rhombohedral LiSnCl3 (lithium tin trichloride) (space group #161) by r2SCAN+rVV10 -> formation enthalpy -1.6 eV/atom
tetragonal BaMgF4 (barium magnesium fluoride) (space group #88) by r2SCAN0 -> calculated minimum direct energy gap 10.21 eV, mass per unit volume 4.06 g/cm³, energy relative to competing phases 90 meV atom⁻¹; vs experiment: BaMgF4 (Cmc21): optical gap = 9.5 eV (absorption onset from transmission and excitation spectra), density = 4.5 g/cm³
monoclinic NaOH (sodium hydroxide) (space group #11) by r2SCAN+rVV10 -> bulk elastic modulus 35 GPa
MnB4O7 (space group R-3) by r2SCAN+U -> mass per unit volume 3.07 g/cm³